Bi₂CdRh₂Dy₂ (P4̄m2, No. 115)
functional: PBEsol
mass per unit volume: 11.46 g/cm3
density of states at the Fermi level: 0.27 per eV per atom

Li2SeCl6 (P312)
functional: r²SCAN+rVV10
mass per unit volume: 2.67 g/cm3
energy relative to competing phases: 53 meV per atom
cohesive energy of the solid: 2.72 eV atom⁻¹

CaLiSi₂ (Pnma, No. 62)
functional: r²SCAN+rVV10, from the Fermi surface
mean plasma energy ħω_p: 2.91 eV

CoNaC₄O₄ (P4̄3m, No. 215)
functional: r²SCAN, of the electrons alone, at long wavelengths
index of refraction: 1.479
birefringence magnitude: 0.000

KAlSi2O6 (P1)
functional: r2SCAN
mass per unit volume: 2.37 g/cm3
energy relative to competing phases: 45 meV per atom
cohesive energy of the solid: 6.08 eV atom⁻¹
expt.: KAlSi2O6 (leucite, I41/a): cohesive energy = 5.7718 eV per atom (atomization enthalpy at 298 K, thermochemical enthalpies); KAlSi2O6 (leucite, tetragonal, I41/a): density = 2.47 g/cm³

Zn₂NCl (Pna2₁, No. 33)
functional: r²SCAN+rVV10 with independent particles and HSE06's gap, at 589 nm
birefringence at 589 nm (if below the direct band gap): 0.045
index of refraction at λ = 589 nm (if hν is below the direct bandgap): 2.11

OsRhAs2 (P21/m)
functional: r2SCAN
volume: 15.7 A^3/atom

PtBa (P6₃/mmc, No. 194)
functional: r²SCAN+rVV10
volume: 29.9 A^3/atom
expt.: volume = 30.01 Å³/atom (293 K, diffraction)

PbTl₂Sc₆Y₃C₃ (P3̄m1, No. 164)
functional: isotropic Eliashberg theory in r²SCAN
T_c obtained from the isotropic Eliashberg equations with the r²SCAN functional: 0.0 K

AuMn₂KAs₂ (I4mm, No. 107)
functional: r²SCAN+rVV10, averaged at 300 K
mean hole effective mass m_h*: 0.44 m_e

PbBaS₂ (P4/mmm, No. 123)
functional: DD-r²SCANH with spin-orbit coupling
energy by which the lowest direct gap exceeds the band gap with the DD-r2SCANH functional: 0.00 eV

CuCrB (Cmcm, No. 63)
functional: r2SCAN
mass per unit volume: 7.24 g/cm3
energy relative to competing phases: 132 meV per atom
cohesive energy of the solid: 4.67 eV atom⁻¹
density of states at the Fermi level: 0.30 per eV per atom

Pt₃Sc₄ (P4/mmm, No. 123)
functional: PBEsol
net spin moment: 0.00 μB per atom

cesium tribromide (Pnma, No. 62)
functional: r²SCAN+rVV10
volume: 37.9 A^3/atom

AgCsO (I4/mmm, No. 139)
functional: r²SCAN+rVV10
mass per unit volume: 5.42 g/cm3
energy relative to competing phases: -45 meV per atom
cohesive energy of the solid: 3.15 eV atom⁻¹
expt.: AgCsO (KAgO type, I-4): density = 5.26 g/cm³ (X-ray density)

RbAu (Cmcm)
functional: r²SCAN+rVV10
mass per unit volume: 6.78 g/cm3
energy relative to competing phases: -4 meV per atom
cohesive energy of the solid: 2.58 eV atom⁻¹
expt.: RbAu (CsCl type, Pm-3m): density = 6.78 g/cm³